DFT results

We ran PBEsol on trigonal ordered Mg0.5Zn0.5S0.5Se0.5 (space group #156) (under uniaxial strain of +1.6% in the [0001] direction) (remark: without LO-TO splitting) and found that its maximum zone-center phonon frequency (no LO-TO splitting) is 349 1/cm.
Measurements on BaS (Fm-3m) find a volume of 32.58 Å³/atom (diffraction). When BaS (space group P63/mmc) (started as wurtzite) is calculated with PET-OMAD-S (machine-learned potential), the atomic volume is 38.7 Å3/atom.
We ran LDA on monoclinic ordered In0.6Ga0.4As (space group #8) (-2% isotropic strain within the (100) plane) and found that its strain energy per atom is 7.979 meV/atom and its average of the two in-plane principal stresses (tension taken as positive) is -2.556 GPa.
When monoclinic ordered Ta0.5Nb0.5VO5 (space group #6) (+0.5% isotropic strain within the (100) plane) is calculated with WC, the theoretical smallest direct gap is 1.688 eV.
We ran r2SCAN on monoclinic ordered Hf0.5Ti0.5GeO4 (space group #12) and found that its theoretical smallest direct gap is 1.971 eV.
When hexagonal InB5N6 (space group #189) is calculated with HSE06@PBE, the theoretical smallest direct gap is 4.670 eV.
We ran PET-OMAD-S (machine-learned potential) on vacancy-ordered double perovskite rubidium hexachlorotitanate (remark: without LO-TO splitting) and found that its maximum zone-center phonon frequency (no LO-TO splitting) is 326 1/cm.
When rhombohedral ordered AgTa0.5Nb0.5O3 (space group #146) (+4.5% biaxial strain in (0001), no Poisson relaxation) is calculated with revTPSS, the theoretical band gap is 2.02 eV.
When trigonal ordered In0.75Ga0.25Se0.5S0.5 (space group #156) (-1.5% isotropic strain within the (0001) plane) is calculated with LDA, the hole effective mass m_h* harmonically averaged over directions is 0.287 m₀, the strain energy per atom is 3.519 meV/atom and the average of the two in-plane principal stresses (tension taken as positive) is -1.510 GPa.
When PbGe7 (space group Pmm2) is calculated with PET-MAD-S 1.6 (machine-learned potential), the G_VRH is 30.66 GPa, the Hill-averaged Young's modulus is 77.51 GPa, the Poisson's ratio (Voigt–Reuss–Hill average) is 0.264, the polycrystalline longitudinal elastic wave velocity v_l is 4.026 km s⁻¹, the v_t (polycrystal) is 2.279 km s⁻¹ and the Debye temperature from elastic constants is 257.5 K.
When tetragonal ordered Sn0.5Ge0.25Si0.25O2 (space group #82) is calculated with PBEsol, the lowest zone-center optical phonon frequency (negative if imaginary) is 97.76 1/cm, the average ε_∞ is 4.806 and the long-wavelength index of refraction (isotropic average) is 2.192.
When orthorhombic BaYO3 (barium yttrium oxide) (space group #74) is calculated with SevenNet-l3i5 (machine-learned potential), the G_VRH is 34.35 GPa, the Hill-averaged Young's modulus is 91.86 GPa, the Poisson's ratio (Voigt–Reuss–Hill average) is 0.337, the polycrystalline longitudinal elastic wave velocity v_l is 5.164 km s⁻¹, the v_t (polycrystal) is 2.560 km s⁻¹ and the Debye temperature from elastic constants is 330.3 K.
When Ti2Ru4IrAl3 (space group P4mm) (-2.4% biaxial strain in the (001) plane, other dimensions held) is calculated with PBEsol, the mean NN distance is 2.545 angstrom, the shortest Ru nearest-neighbour distance is 2.520 angstrom and the longest Ru bond length in the first coordination shell is 2.581 angstrom.
We ran PET-OMAD-S (machine-learned potential) on trigonal In2BSb3 (space group #164) (+2% biaxial strain in (11-20), no Poisson relaxation) and found that its strain energy per atom is 6.173 meV/atom and its average of the two in-plane principal stresses (tension taken as positive) is 2.020 GPa.
We ran r2SCAN on tetragonal ordered Ba0.5Ca0.5TiO3 (space group #123) and found that its a-axis length is 3.931 angstrom, its length of lattice vector c is 7.848 angstrom, its calculated density is 5.056 g/cm3, its mean NN distance is 2.107 angstrom, its shortest Ba nearest-neighbour distance is 2.779 angstrom and its longest Ba bond length in the first coordination shell is 2.854 angstrom.
We ran r2SCANh on hexagonal TiSiO4 (titanium orthosilicate) (space group #186) and found that its theoretical band gap is 5.35 eV.